Task: estimate the MACE-MPA-0 (machine-learned potential) result for Cu₂Ta₃ [P3̄m1].
Answer: atomic volume 16.5 A^3/atom

Task: estimate the LDA result for LuWN3 [P21/m].
Answer: ΔH_f -1.29 eV per atom

Q: What does MACE-MPA-0 (machine-learned potential) give for MnFe₂Pd [I4/mmm] (remark: not the ground state; doubtful: it relaxed to a cell whose proportions differ from the given one's by over 8%)?
A: The atomic volume is 13.0 A^3/atom.

Task: estimate the r2SCAN result for cubic antiperovskite Sr₃GeO.
Answer: atomic volume 25.7 A^3/atom
Experiment gives Sr3GeO (Pnma) a volume of 25.73 Å³/atom (diffraction).

Task: estimate the PBEsol result for CaSc2O4 [Cmcm].
Answer: static dielectric constant κ 22.0

Q: What does LDA give for L12 ZrAl₃ [Pm3̄m] (3 GPa)?
A: The atomic volume is 16.1 A^3/atom.
In the lab, ZrAl3 (I4/mmm) at ambient pressure shows a volume of 17.26 Å³/atom (diffraction).

Q: What does HSE06+D3(BJ) give for RuNO₂F₆ [Cmmm] (6 GPa)?
A: The total magnetic moment per atom is 0.30 μB per atom.

Task: estimate the OFR2 result for Ga₃BN₂As₂ [Cm].
Answer: density of states N(E) averaged over approximately E_F ± 0.2 eV 0.066 states/eV per atom

Q: What does r2SCAN give for BiGaO₃ [Cm] (9 GPa) (remark: without LO-TO splitting)?
A: The highest-frequency Γ mode without LO–TO splitting is 690 1/cm.

Task: estimate the HSE06 result for D022 VNi₃.
Answer: density of states N(E) averaged over approximately E_F ± 0.2 eV 0.353 states/eV per atom and average Fermi velocity 4.605 10⁵ m/s

Q: What does r2SCAN give for HfYB₄ [Pmmm]?
A: The ρ_calc is 7.846 g cm⁻³, the average nearest-neighbour interatomic distance is 2.075 Å, the lattice parameter along the a axis is 3.205 Å, the lattice constant b is 3.652 Å, the c-axis lattice parameter is 5.617 Å and the average of the 12 shortest interatomic distances from the Y site is 2.636 Å.

Task: estimate the AM05 result for SrCu2O4 [I41/a].
Answer: atomic volume 12.0 A^3/atom

Task: estimate the r2SCAN result for BaAu₂SiSe₄ [I222].
Answer: electron effective mass m* 0.28 m_e

Q: What does LDA give for rhombohedral WS₂ (6 GPa)?
A: The atomic volume is 15.7 A^3/atom.
Experimentally, WS2 (R3m) at ambient pressure has a volume of 17.74 Å³/atom (diffraction).

Q: What does r2SCANh give for CaAgAsO₄ [Cmcm]?
A: The calculated E_g is 2.76 eV.

Task: estimate the HSEsol+SOC result for Ga₂NSb [Pmc2₁] (4 GPa).
Answer: atomic volume 17.5 A^3/atom